Computed values

crystal  space group  case  method  remark  result  expt.
Pt2RhSc  No. 123  -  optB88-vdW  -  energy of formation -0.98 eV/atom  -
Zn4BeSe2Te3  No. 8  -  GGA-PBEsol  -  volume 24.4 Å³/atom  -
chalcopyrite-type SnZnSb2  -  -2% uniaxial strain along [110]  r²SCAN  -  lowest optical phonon at the zone centre (negative if imaginary) 48.29 cm⁻¹  -
Rh2O3(II)-type Ga2O3  -  +0.5% biaxial strain in the (010) plane  HSE06  without LO-TO splitting  top optical phonon 732 cm-1  unstrained Ga2O3 (beta, monoclinic, C2/m): highest zone-centre phonon = 767.3 cm⁻¹ (293 K, polarized micro-Raman)
Ag5Sr  No. 191  -  r²SCAN  without LO-TO splitting  top optical phonon 185 cm-1  -
K2Pd2PtTe4  C2/m  -  HSE06  doubtful: the cell and its end members may not have kept one structure  energy of mixing from K2Pt3Te4 and K2Pd3Te4 in the Fmmm structure -2.663 meV/atom  -
ZnSe  No. 160  -  HSE06  -  computed smallest direct gap 2.460 eV  ZnSe (F-43m): band gap = 2.58 eV (298 K)
SnSi3Ge3C  No. 8  -  r2SCAN+SOC  -  volume 19.6 Å³/atom  -
SnS2  No. 122  -  PET-OMat-S+D3(BJ) (machine-learned potential)  doubtful: it relaxed to a cell whose proportions differ from the given one's by over 8%  volume 26.4 Å³/atom  -
MgSnF6  P312  -  RPA@r2SCAN  -  energy of formation -3.09 eV/atom  -
Zn3YCa2  No. 123  -  GGA-PBEsol  -  bulk modulus 45 GPa  -
ordered CaS0.25Se0.75  No. 47  -  PET-MAD-S 1.6+D3(BJ) (machine-learned potential)  -  volume 25.0 Å³/atom  -
ordered LaTa0.5Nb0.5S4  No. 5  -  GGA-PBEsol  -  mean electron mass 0.43 m_e  -
AlIn2PSb2  No. 119  -  GGA-PBEsol  -  energy of formation -0.10 eV/atom  -
Ni2AgZn  P4/mmm  -  r²SCAN  -  lowest optical phonon at the zone centre (negative if imaginary) 131.2 cm⁻¹  -
Y2Se3  No. 15  -  GAM  doubtful  mean electron mass 0.41 m_e  -
ordered Hg0.25Zn0.75Se0.75Te0.25  No. 156  -  r²SCAN  -  lowest optical phonon at the zone centre (negative if imaginary) 19.92 cm⁻¹  -
AlFeCr2  No. 47  +2.4% biaxial strain in the (001) plane  r²SCAN  -  net moment 0.38 μB/atom  -
In3Ru  No. 136  -1% biaxial strain in the (110) plane  optPBE-vdW  -  volume 23.1 Å³/atom  -
Pt3Ba  No. 166  -  HSE06  -  density of states within about 0.2 eV of the Fermi level 0.391 states/eV per atom  -
AgK2RbO2  No. 139  -  r2SCAN+D3(BJ)  -  volume 22.5 Å³/atom  -
TiRuAl2  F-43m  -  r²SCAN  -  mean electron mass 0.44 m_e  -
LaHTe2  P21/m  -  GGA-PBEsol  -  computed smallest direct gap 1.111 eV  -
Li5InO4  C2/m  -  r²SCAN  -  computed band gap 2.33 eV  -
ordered GaTa0.5Nb0.5O4  No. 3  -  r²SCAN  -  volume 10.6 Å³/atom  -
B2 AlRu  -  -4.5% uniaxial strain along [111], other dimensions held  CHGNet 0.3.0 (machine-learned potential)  -  lowest optical phonon at the zone centre (negative if imaginary) 170.0 cm⁻¹  -
Ta3ZrC4  P-6m2  -  rVV10  -  density of states within about 0.2 eV of the Fermi level 0.444 states/eV per atom  -
ordered Ga0.2Al0.8P  No. 119  -  GFN1-xTB (tight binding)  -  bulk modulus 68 GPa  -
Cd2Si2AsP3  C2  -  GGA-PBEsol  doubtful  static permittivity 14.0  -
CuAsS  No. 164  -  HSE06  without LO-TO splitting  top optical phonon 451 cm-1  -
ordered Ga0.4Al0.6As  No. 8  -  GFN1-xTB (tight binding)  -  shear modulus (Hill average) 28.89 GPa; Young's modulus (Hill average) 75.06 GPa; Poisson's ratio (Hill average) 0.299; Vickers hardness (empirical estimate) 4.362 GPa; longitudinal speed of sound in a polycrystal 4.802 km/s; transverse speed of sound in a polycrystal 2.570 km/s  -
InGa5B2P8  R3m  -  MACE-MPA-0 (machine-learned potential)  -  volume 19.2 Å³/atom  -